In<sub>6</sub>AlAs<sub>4</sub>Sb<sub>3</sub> [R3m], (0001) in-plane biaxial strain of -1%; PBEsol; atomic volume 30.2 Å³/atom
hexagonal GaN; mBJ; calculated VBM–CBM gap 3.12 eV; vs experiment: band gap 3.44 eV (2H, direct)
4H-ZnS; RPBE; calculated VBM–CBM gap 2.40 eV; vs experiment: band gap 3.85 eV (4H)
LuYTa<sub>2</sub>O<sub>8</sub> [P2]; PBE; directionally averaged hole effective mass (harmonic mean) 2.165 m_0
Mg<sub>5</sub>ZnO<sub>6</sub> [C2/m], (001) in-plane biaxial strain of +2%; PBE; cell length a 13.39 Å; cell parameter along the b axis 3.077 Å; c-axis lattice parameter 5.981 Å; density 3.920 g/cm^3; average distance from each atom to its closest neighbor 2.141 Å; d<sub>min</sub>(Zn–first shell) 2.168 Å
zinc blende BP [F-43m], (111) in-plane biaxial strain of -4.5%; PBEsol (remark: without LO-TO splitting); highest phonon wavenumber at q = 0 (without LO–TO splitting) 891 cm^-1; vs experiment: unstrained BP (zinc blende, F-43m): highest zone-centre phonon 794 cm⁻¹ (300 K, Raman scattering)
InGaN2 [Cm], +5.4% shear strain between [100] and [010]; PBE0@PBE; calculated VBM–CBM gap 2.00 eV; vs experiment: In0.5Ga0.5N (alloy, wurtzite, P63mc): band gap 1.75 eV (film, 295 K, optical absorption)
AgCu4NiSn2 [Amm2], +1% biaxial strain in the (100) plane; MACE-MPA-0 (machine-learned potential); atomic volume 15.2 Å³/atom
ordered Ga<sub>0.5</sub>Al<sub>0.5</sub> [P-3m1], (0001) in-plane biaxial strain of +3.6%; r2SCAN; N(E) within ~0.2 eV of E<sub>F</sub> 0.360 states/eV per atom
half-Heusler ScPtSb [F-43m]; AM05 (remark: without LO-TO splitting); highest phonon wavenumber at q = 0 (without LO–TO splitting) 229 cm^-1
CaCuSnO<sub>4</sub> [I4mm], under 6 GPa; PBE; N(E) within ~0.2 eV of E<sub>F</sub> 0.107 states/eV per atom
rock salt BaS [Fm-3m]; GW (G₀W₀@PBE); calculated smallest direct gap 3.675 eV; vs experiment: smallest direct gap 3.94 eV (NaCl type, single crystal, 2 K, direct gap at X point)